Simulation summary

We ran PBE+D3(BJ) on orthorhombic Sn7ZnO8 (Pmm2) and found that its V/N is 17.4 Å³/atom.
When trigonal ordered Sn0.75Si0.25 (P3m1) is calculated with PBEsol, the V/N is 30.7 Å³/atom.
In experiments on Te (P3121), the volume is 33.94 Å³/atom (diffraction). We ran r2SCAN+D3(BJ) on trigonal Te and found that its V/N is 33.8 Å³/atom.
When Ga3PSb2 (Imm2) (-1.2% biaxial strain in the (010) plane) is calculated with WC, the V/N is 25.2 Å³/atom.
We ran LDA on hexagonal CoCu (P-6m2) (+1.5% biaxial strain in the (10-10) plane) and found that its V/N is 10.7 Å³/atom.
In experiments on CrSi2 (P6222), the volume is 12.02 Å³/atom (diffraction). When C40 CrSi2 (P6222) is calculated with optB88-vdW, the V/N is 12.0 Å³/atom.
When trigonal NbMoN2 (P-3m1) (-1% biaxial strain in the (10-10) plane) is calculated with PBEsol, the V/N is 10.0 Å³/atom.
We ran PET-OMat-S (machine-learned potential) on tetragonal ordered ZnS0.4Se0.4Te0.2 (I-4m2) and found that its V/N is 23.3 Å³/atom.
In experiments on PdS2 (Pbca), the volume is 18.99 Å³/atom (diffraction). When orthorhombic PdS2 (Pbca) is calculated with rev-vdW-DF2 (remark: doubtful: it relaxed to a cell whose proportions differ from the given one's by over 8%), the V/N is 18.1 Å³/atom.
We ran r²SCAN on tetragonal Sr2HfSnO6 (I4/m) (at 6 GPa) and found that its V/N is 13.0 Å³/atom.
When rhombohedral ordered Ga0.5Al1.5O3 (R3) (+4.5% uniaxial strain along [0001]) is calculated with PBEsol, the V/N is 9.1 Å³/atom.
When orthorhombic ordered ZrSi0.5Ge0.5O4 (Pmmm) is calculated with PBEsol, the V/N is 10.9 Å³/atom.
We ran r²SCAN on cubic Zr3TaC4 (Pm-3m) and found that its V/N is 12.5 Å³/atom.
We ran MACE-MPA-0 (machine-learned potential) on MnFeCo2Ni4 (Pmm2) (+0.75% biaxial strain in the (001) plane) and found that its V/N is 11.4 Å³/atom.
Experimentally, RbCl (Fm-3m) has a volume of 35.63 Å³/atom (diffraction). We ran SevenNet-l3i5 (machine-learned potential) on RbCl (Pm-3m) and found that its V/N is 32.0 Å³/atom.
Measurements on TiO2 (P42/mnm) find a volume of 10.39 Å³/atom (diffraction). We ran PET-MAD-S 1.6 (machine-learned potential) on rutile (TiO2) and found that its V/N is 10.4 Å³/atom.